Benchmark for KCuHfS3 (Cmcm)

Band gap: expt.: 1.7 eV (powder, diffuse reflectance) | calculated: vdW-DF-C09 0.74 eV; an optimally tuned hybrid with spin-orbit coupling 1.85 eV; DD-r2SCANH with spin-orbit coupling 1.91 eV; r2SCAN+rVV10 0.95 eV; DFT-r2SCAN 0.98 eV; DFT-PBE 0.76 eV; MS-PBEl 0.94 eV; DFT-HSE06 1.64 eV; DFT (LDA) 0.68 eV; DD-RSH-CAM with spin-orbit coupling 2.08 eV; DFT-PBEsol 0.64 eV